copper (Cu), C_i^{×} center, 27-atom cell by LDA => DOS within ~0.4 eV of E_F 0.311 states/eV per atom
ordered Ge0.5Si0.5CrSe3 (No. 146), freestanding sheet, 1 layer by rVV10 => conduction band minimum below the vacuum level 4.88 eV
4H-silicon carbide(10-10) slab (No. 186), 5.3 Å film, hydrogen-capped by HSE06@PBE => conduction band minimum below the vacuum level 1.52 eV
tetragonal strontium nickel tungstate by HSE06 (remark: not the ground state) => max. atomic spin moment m_s 1.737 μ_B [experimental value: ordered moment 1.9 μB (tetragonal B-site ordered double perovskite, for Ni, 1.5 K, neutron powder diffraction)]
NaCO2(001) slab (No. 14), 15.6 Å film by r2SCAN+rVV10 => electron work function 4.56 eV
As2Sb2SeS2Te3 (P-1) by PBE+D3(BJ) (remark: doubtful: the gap is so narrow that the bands may be inverted) => m_h* (harmonic average over directions) 0.190 m_0
yttrium niobate (YNbO4) (No. 13), H_i^{×} center, 24-atom cell, from the pure elements by PBEsol (remark: doubtful: it includes the strain energy of another functional's geometry) => formation energy 1.27 eV
LuScTaNbO8 (No. 3) by PBEsol => computed band gap 3.70 eV
ordered BiSbTe0.5Se2.5, freestanding sheet by r2SCAN (remark: doubtful) => conduction band minimum below the vacuum level 4.87 eV
CaZrCo4Si4(010) slab (No. 12), 3.8 Å film by SevenNet-l3i5 (machine-learned potential) => surface energy σ 1.86 J m-2
ordered Hf0.25Zr0.25Ti0.5Si2 (No. 8), W_Ti center, 1 in 4 by PBE => DOS within ~0.4 eV of E_F 0.369 states/eV per atom
ordered Ge0.75Si0.25(11-20) slab (No. 160), 11.8 Å film, hydrogen-capped by PBE+D3 => ionization energy 4.30 eV